Simulation summary

monoclinic Cu₂CdSnTeS₃ (space group No. 8) / r2SCAN+D3(BJ) / ΔEf: -0.47 eV/atom
Ag2AuSn2 (space group P3m1), at 3 GPa / r²SCAN (remark: doubtful: the cells may differ in a second way, such as a distortion that only some of them made, so their differences needn't come from the stated change) / cell parameter along the c axis: 5.905 Å / mean nearest-neighbor separation: 2.779 Å / mean bond length between the Ag site and its 11 nearest neighbours: 3.012 Å
CaPdO3 (space group P63mc) / GGA-PBEsol / static dielectric constant: 17.1
tetragonal Au₄Al₂Sn₃BiSb₂ (space group No. 121) / MACE-MPA-0 (machine-learned potential) / GH: 7.65 GPa / modulus of elasticity (Hill average): 22.11 GPa / second-order elastic constant C11: 95.01 GPa / second-order elastic constant C12: 53.75 GPa / second-order elastic constant C13: 55.37 GPa / second-order elastic constant C33: 89.24 GPa
orthorhombic ordered Rb₀.₅Li₀.₅Br (space group No. 71), ε_[100] = +1.5%, uniaxial / GGA-PBEsol / lowest zone-center optical phonon frequency (negative if imaginary): 22.29 cm⁻¹ / average high-frequency dielectric constant: 2.805 / mean long-wavelength refractive index: 1.675
cubic CaSc₂O₄ (calcium scandate) (space group No. 227) / r²SCAN / harmonic mean of the directional hole effective masses: 1.573 m_e
rhombohedral InGa₅ScSb₇ (space group No. 160) / r²SCAN / computed electronic band gap: 0.35 eV
monoclinic ordered PbS₀.₂Se₀.₈ (space group No. 12) / r²SCAN (remark: doubtful) / average electron effective mass: 0.15 m_e
rhombohedral K₂AuH (space group No. 166) / WC / bulk modulus K: 14 GPa
rhombohedral K₃YI₆ (space group No. 148) / GGA-PBEsol / second-order elastic constant C33: 12.96 GPa / second-order elastic constant C44: 4.55 GPa / maximum zone-centre vibrational frequency of the computational cell: 158.8 cm⁻¹ / ν (Hill average): 0.349 / longitudinal sound velocity vl (polycrystalline): 2.120 km/s / isotropic aggregate VS: 1.020 km/s
orthorhombic LaAuZn₂Ga (space group No. 44) / PET-OMat-S (machine-learned potential) (remark: without LO-TO splitting) / highest phonon wavenumber at q = 0 (without LO–TO splitting): 214 cm⁻¹
LuScN2 (space group R3m) / PET-MAD-S 1.6 (machine-learned potential) / second-order elastic constant C44: 159.9 GPa / ν (Hill average): 0.161 / longitudinal sound velocity vl (polycrystalline): 6.795 km/s / isotropic aggregate VS: 4.321 km/s / Debye temperature (elastic): 615.1 K
W3Zn2CdIn6 (space group Fmmm), on the lattice of W3Zn2CdAl6 / HSE12 / density of states within about 0.4 eV of the Fermi energy: 0.068 states/eV per atom
YIn2Ga2 (space group I4/mmm) / WC / ΔEf: -0.15 eV/atom
trigonal ordered Ga₀.₂₅Al₀.₇₅P (space group No. 156) / HSE / computed Eg (direct): 2.786 eV
orthorhombic InS (indium monosulfide) (space group No. 58) / HSE (remark: doubtful: the result may owe much to the strain of another method's geometry) / computed electronic band gap: 2.23 eV [measured: band gap = 1.9 eV (single crystal, 300 K, optical measurements)]
cubic YRh (space group No. 221), lattice fixed to that of ScRh / GGA-PBEsol / mean nearest-neighbor separation: 2.761 Å / mean bond length between the Y site and its 8 nearest neighbours: 2.761 Å
orthorhombic SrIn₂O₄ (strontium indate) (space group No. 40) / r²SCAN / volume per atom: 17.5 Å3/atom [measured: SrIn2O4 (Pnma): volume = 13.10 Å³/atom (diffraction)]
rhombohedral ordered Cd₀.₅Hg₀.₂₅Zn₀.₂₅S (space group No. 160) / GGA-PBEsol / Debye temperature (elastic): 219.6 K
anatase HfO2 (space group I41/amd) / PET-OMAD-S (machine-learned potential) / lowest zone-center optical phonon frequency (negative if imaginary): 107.7 cm⁻¹
Au6LiAg (space group Cmmm), +1.5% uniaxial strain along [010] / r²SCAN / a-axis lattice constant: 5.688 Å / b-axis length: 8.385 Å / cell parameter along the c axis: 5.711 Å / density ρ: 15.81 g/cc / mean nearest-neighbor separation: 2.829 Å / distance from silver to the closest atom in its first coordination shell: 2.844 Å
ScAgSe2 (space group P-421m) / DFT-LDA / harmonic mean of the directional hole effective masses: 0.398 m_e
Hf2PtSe3STe2 (space group Cm) / OFR2 / computed Eg (direct): 0.493 eV
hexagonal BaZnGa (space group No. 187) / GGA-PBEsol / Debye temperature (elastic): 179.6 K